{"compound": "monoclinic Sr4ZnCdP2As2", "space_group": "#6", "method": "HSE06", "atomic volume [Å^3/atom]": 29.1}
{"compound": "monoclinic BiVO4", "space_group": "#12", "method": "r2SCAN", "atomic volume [Å^3/atom]": 15.8, "lab value": "BiVO4 (Pbcn): volume 13.51 Å³/atom (diffraction)"}
{"compound": "trigonal NaLiBe2Bi2", "space_group": "#164", "method": "PBEsol", "atomic volume [Å^3/atom]": 20.8}
{"compound": "rhombohedral Sn4SSeTe2", "space_group": "#160", "system": "+1.2% biaxial strain in the (11-20) plane", "method": "r2SCAN", "atomic volume [Å^3/atom]": 30.0}
{"compound": "monoclinic PoCl", "space_group": "#12", "method": "LDA", "remark": "doubtful: it relaxed to a cell whose proportions differ from the given one's by over 8%", "atomic volume [Å^3/atom]": 27.9}
{"compound": "triclinic Sr4ZrPb3O12", "space_group": "#2", "system": "-1.6% biaxial strain in the (010) plane", "method": "r2SCAN+SOC", "atomic volume [Å^3/atom]": 14.2}
{"compound": "TiCuGeSi", "space_group": "P4/nmm", "method": "MS-B86bl", "atomic volume [Å^3/atom]": 14.3}
{"compound": "chalcopyrite CuInS2", "space_group": "#122", "system": "at 3 GPa", "method": "PET-MAD-S 1.6 (machine-learned potential)", "atomic volume [Å^3/atom]": 20.4, "lab value": "CuInS2 (I-42d) at ambient pressure: volume 21.20 Å³/atom (diffraction)"}
{"compound": "triclinic CsTaOBrCl3", "space_group": "#1", "method": "r2SCAN", "atomic volume [Å^3/atom]": 28.9}
{"compound": "Si3GeC6", "space_group": "Cm", "method": "PBEsol", "atomic volume [Å^3/atom]": 10.0}
{"compound": "Rb2CdF2I2", "space_group": "I4/mmm", "method": "PBEsol", "atomic volume [Å^3/atom]": 28.0}
{"compound": "ZrSi3C4", "space_group": "P-4m2", "method": "GFN1-xTB (tight binding)", "atomic volume [Å^3/atom]": 12.5}
{"compound": "1T-SnSe2", "method": "PET-MAD-S 1.6+D3(BJ) (machine-learned potential)", "atomic volume [Å^3/atom]": 26.1, "lab value": "volume 25.74 Å³/atom (diffraction)"}
{"compound": "Sn4SiGe3", "space_group": "Cm", "system": "+1% uniaxial strain along [001]", "method": "r2SCAN+rVV10", "atomic volume [Å^3/atom]": 28.2}
{"compound": "A15 V3Sn", "space_group": "#223", "method": "r2SCAN+rVV10", "atomic volume [Å^3/atom]": 14.9, "lab value": "volume 15.44 Å³/atom (diffraction)"}
{"compound": "tetragonal Nb4TaMo3", "space_group": "#123", "method": "PBEsol", "atomic volume [Å^3/atom]": 16.6}
{"compound": "monoclinic Au4AgIn", "space_group": "#12", "system": "-1.6% uniaxial strain along [001]", "method": "PET-OMAD-S (machine-learned potential)", "atomic volume [Å^3/atom]": 17.5}
{"compound": "Ag5Y", "space_group": "P4/mmm", "method": "r2SCAN+SOC", "atomic volume [Å^3/atom]": 19.4}
{"compound": "tetragonal Ti2IrSi3", "space_group": "#123", "method": "TM", "atomic volume [Å^3/atom]": 13.8}
{"compound": "triclinic Cu4Zn2Sn2Se7S", "space_group": "#1", "system": "at 3 GPa", "method": "PET-MAD-S 1.6 (machine-learned potential)", "atomic volume [Å^3/atom]": 21.8}
{"compound": "orthorhombic Cu2HgGeS2Te2", "space_group": "#42", "method": "PBEsol+D3(BJ)", "atomic volume [Å^3/atom]": 22.8}
{"compound": "orthorhombic In3Al2P3Sb2", "space_group": "#44", "method": "PBEsol", "atomic volume [Å^3/atom]": 26.4}
{"compound": "trigonal PdAuIn2", "space_group": "#164", "method": "PBEsol", "atomic volume [Å^3/atom]": 20.8}
{"compound": "orthorhombic Ca2NiPtIn4", "space_group": "#38", "method": "PBEsol", "atomic volume [Å^3/atom]": 21.5}